{"compound": "USb2", "space_group": "P4/nmm", "method": "HSE12", "remark": "not the ground state", "calculated band gap E_g [eV]": 0.00, "observed": "band gap = 0 eV (a metal, no gap)"}
{"compound": "Ag", "space_group": "Fm-3m", "system": "-0.75% biaxial strain in the (111) plane", "method": "LAK", "remark": "doubtful: the k-mesh, or the interpolation on it, may be too coarse", "volume per atom [A^3/atom]": 19.1, "observed": "unstrained Ag (Fm-3m): volume = 17.05 Å³/atom (293 K, diffraction)"}
{"compound": "Sr2IrPt3In4", "space_group": "P-4m2", "system": "at 3 GPa", "method": "PET-OMAD-S (machine-learned potential)", "volume per atom [A^3/atom]": 21.7}
{"compound": "ordered Hf3Zr0.5Ti0.5As", "space_group": "P4/mmm", "method": "HSE06 hybrid DFT", "calculated band gap E_g [eV]": 0.00}
{"compound": "TiMo5", "space_group": "Cmmm", "method": "EAM (force field)", "G_Hill [GPa]": 108.7, "Hill-averaged Young's modulus [GPa]": 281.3, "ν (Hill average)": 0.294, "aggregate compressional wave velocity V_P [km/s]": 6.365, "v_t (polycrystal) [km/s]": 3.438, "θ_D from elastic constants [K]": 454.5}
{"compound": "Al2HfVN4", "space_group": "R3m", "method": "r2SCAN meta-GGA", "electronic density of states near the Fermi level (within about 0.2 eV) [states/eV per atom]": 0.212}
{"compound": "C18H12Br4", "space_group": "P-1", "system": "+2.4% (001) biaxial strain", "method": "M06-HF", "calculated band gap E_g [eV]": 6.80}
{"compound": "Fe2Rh4InGa", "space_group": "P4/mmm", "method": "r2SCAN meta-GGA", "magnetic moment [μB per atom]": 1.10}
{"compound": "ordered Ba0.5Ca0.5Mg2Sb2", "space_group": "Cmme", "method": "HSE06 hybrid DFT", "calculated band gap E_g [eV]": 0.64}
{"compound": "CrV3P4", "space_group": "Pm", "system": "+1% (001) biaxial strain", "method": "HSEsol", "calculated band gap E_g [eV]": 0.00}
{"compound": "IrBiTe", "space_group": "Pmn2_1", "method": "vdW-DF2", "electronic density of states near the Fermi level (within about 0.2 eV) [states/eV per atom]": 0.254, "G_Hill [GPa]": 42.00, "Hill-averaged Young's modulus [GPa]": 106.1, "ν (Hill average)": 0.263, "aggregate compressional wave velocity V_P [km/s]": 3.535, "v_t (polycrystal) [km/s]": 2.004}
{"compound": "Na2La2SbCl5", "space_group": "I4/mmm", "system": "at a pressure of 0.5 GPa", "method": "evGW@r²SCAN", "calculated lowest direct bandgap [eV]": 0.350}